Computed values

| compound | symmetry | system | method | remark | result | measured |
|---|---|---|---|---|---|---|
| ordered Hf0.5Zr0.5N | P-3m1, No. 164 | +0.75% uniaxial strain along [11-20] | MACE-MPA-0 (machine-learned potential) | - | average volume per atom 12.0 Å³ per atom | - |
| GaN | R-3m, No. 166 | - | DFT-PBEsol | without LO-TO splitting | highest-frequency Γ mode without LO–TO splitting 861 cm⁻¹ | GaN (F-43m): highest zone-centre phonon 552 cm⁻¹ |
| TaRhCo2 | P4/mmm, No. 123 | - | r2SCAN+rVV10 | doubtful: it includes the strain energy of another functional's geometry | formation energy -0.24 eV per atom | - |
| PbGeP2 | P3m1, No. 156 | - | PET-OMat-S+D3(BJ) (machine-learned potential) | - | minimum optical phonon frequency ω_min at the Γ point (imaginary modes negative) 38.10 cm⁻¹ | - |